Calculated properties

According to PBEsol, 15R-zinc(II) sulfide has a volume per atom of 19.2 Å³ per atom. In experiments on it, the volume is 19.85 Å³/atom (15-layer polytype, diffraction).

According to rev-vdW-DF2, trigonal Bi$_2$Pb$_2$Se$_5$ (P$\bar{3}$m1) (+1% biaxial strain parallel to (0001)) has a volume per atom of 29.3 Å³ per atom.

At the PET-OMat-S (machine-learned potential) level, monoclinic Sn$_2$InCuAg$_4$ (Pm) (-1% biaxial strain parallel to (010)) shows a volume per atom of 19.9 Å³ per atom.

At the LDA level, tetragonal AlSc$_2$N$_3$ (I4/mmm) (+2.4% biaxial strain parallel to (110)) shows a volume per atom of 10.5 Å³ per atom.